{"compound": "MnFe2Ni", "space_group": "P4mm", "method": "MEAM (force field)", "VRH shear modulus G [GPa]": 51.91, "aggregate Young's modulus Y (VRH) [GPa]": 141.0, "c11 [GPa]": 267.9, "c12 [GPa]": 87.61, "c13 [GPa]": 140.5, "c33 [GPa]": 213.2}
{"compound": "Sr2HfTiO6", "space_group": "Amm2", "method": "DFT (r2SCAN)", "lattice parameter a [Å]": 7.960, "b [Å]": 5.712, "c lattice constant [Å]": 5.741, "volumetric mass density [g/cm3]": 6.330, "average nearest-neighbor distance [Å]": 2.091, "shortest bond length from Sr to its first coordination sphere [Å]": 2.699}
{"compound": "PbAl2ZrO6", "space_group": "R32", "method": "DFT (PBE)", "average volume per atom [Å3/atom]": 10.8}
{"compound": "trigonal Te", "space_group": "P3221", "system": "-0.8% biaxial strain in the (0001) plane", "method": "r2SCAN+D3(BJ)", "remark": "without LO-TO splitting", "ω_max(Γ) [cm-1]": 137, "observed": "unstrained Te (P3221): highest zone-centre phonon = 141 cm⁻¹ (Raman at room temperature)"}
{"compound": "Zr3Se2S4", "space_group": "P-1", "system": "(001)-plane biaxial strain: +1%", "method": "GW (G0W0@PBE)", "computed energy band gap [eV]": 1.46}
{"compound": "rutile SnO2", "space_group": "P42/mnm", "system": "+2% biaxial strain in the (110) plane", "method": "DFT (r2SCAN)", "lattice parameter a [Å]": 4.790, "c lattice constant [Å]": 3.265, "volumetric mass density [g/cm3]": 6.684, "average nearest-neighbor distance [Å]": 2.074, "shortest bond length from Sn to its first coordination sphere [Å]": 2.053, "distance from Sn to its farthest first-shell neighbor [Å]": 2.105, "observed": "unstrained SnO2 (P42/mnm): density = 6.99 g/cm³; unstrained SnO2 (rutile type, P42/mnm): a = 4.75, c = 3.19 Å"}
{"compound": "Sn2Zn2Se3Te", "space_group": "Pmmm", "method": "DFT (LDA)", "density of states N(E) averaged over approximately EF ± 0.2 eV [states/eV per atom]": 0.241}
{"compound": "VSiC2", "space_group": "P3m1", "method": "DFT (PBE)", "remark": "doubtful: it includes the strain energy of another functional's geometry", "formation energy [eV per atom]": 0.03}
{"compound": "Y2In2AlN5", "space_group": "R-3m", "system": "(0001)-plane biaxial strain: +1%", "method": "PET-OMAD-S (machine-learned potential)", "strain energy Es [meV atom⁻¹]": 2.841, "average in-plane stress (tensile positive) [GPa]": 3.619}
{"compound": "Sb4S3Te3", "system": "2D slab, biaxial in-plane strain ε = +1%", "method": "LAK", "remark": "doubtful", "EA [eV]": 5.00}
{"compound": "NbNiAl2", "space_group": "I-4m2", "system": "+2% uniaxial deformation along [100], cell otherwise fixed", "method": "DFT (PBEsol)", "density of states N(E) averaged over approximately EF ± 0.2 eV [states/eV per atom]": 0.874, "Fermi-surface average of vF [10⁵ m/s]": 2.861}
{"compound": "rock-salt HfN", "space_group": "Fm-3m", "method": "TPSS", "density of states N(E) averaged over approximately EF ± 0.2 eV [states/eV per atom]": 0.307, "Fermi-surface average of vF [10⁵ m/s]": 10.78}
{"compound": "NaLiClBr", "space_group": "R3m", "method": "MS2", "remark": "doubtful: it includes the strain energy of another functional's geometry", "formation energy [eV per atom]": -1.81}
{"compound": "MnGeSSe", "space_group": "Pmn21", "method": "RPBE", "magnetization M [μ_B/atom]": 1.23}
{"compound": "MoSi2-type Cr2Al", "system": "-1% [110] uniaxial strain", "method": "DFT (PBEsol)", "density of states N(E) averaged over approximately EF ± 0.2 eV [states/eV per atom]": 0.846, "Fermi-surface average of vF [10⁵ m/s]": 2.733, "strain energy Es [meV atom⁻¹]": 1.219, "stress along the uniaxial loading direction (positive for tension) [GPa]": -3.246}
{"compound": "In3GaN4", "space_group": "P3m1", "method": "DFT (PBEsol)", "lattice parameter a [Å]": 3.448, "c lattice constant [Å]": 22.48, "volumetric mass density [g/cm3]": 6.747, "average nearest-neighbor distance [Å]": 2.072, "shortest bond length from Ga to its first coordination sphere [Å]": 1.928, "distance from Ga to its farthest first-shell neighbor [Å]": 2.066}
{"compound": "PtSn4-type IrSn4", "system": "(001)-plane biaxial strain: +0.75%", "method": "MACE-MPA-0 (machine-learned potential)", "strain energy Es [meV atom⁻¹]": 0.933, "average in-plane stress (tensile positive) [GPa]": 0.835}
{"compound": "B20 NiSi", "space_group": "P213", "system": "-1% uniaxial strain along [001]", "method": "DFT (PBEsol)", "computed energy band gap [eV]": 0.00, "observed": "unstrained NiSi (Pnma): band gap = 0 eV (metallic, no gap)"}
{"compound": "WMoS4", "space_group": "C2/m", "system": "under 3 GPa", "method": "PBE+D3(BJ)", "computed Eg (direct) [eV]": 1.489, "observed": "Mo0.5W0.5S2 (alloy, 2H, P63/mmc) at ambient pressure: smallest direct gap = 1.94 eV (80 K, reflectance spectroscopy)"}
{"compound": "GaAl2P2As", "space_group": "Imm2", "system": "applied [001]–[100] shear of +1.5%", "method": "DFT (PBE)", "softest optical mode frequency at q = 0 (negative if unstable) [cm-1]": 100.2}
{"compound": "AuCd4", "space_group": "Ccce", "method": "DFT (PBE)", "computed energy band gap [eV]": 0.00}
{"compound": "La2MgIn9", "space_group": "P-3m1", "system": "(0001)-plane biaxial strain: -3%", "method": "DFT (PBE)", "average volume per atom [Å3/atom]": 25.8}
{"compound": "perovskite-type ErRh3C", "method": "DFT (r2SCAN)", "magnetization M [μ_B/atom]": 0.60}
{"compound": "PtSeTe", "space_group": "P3m1", "method": "PBE+D3(BJ)", "remark": "without LO-TO splitting", "ω_max(Γ) [cm-1]": 188}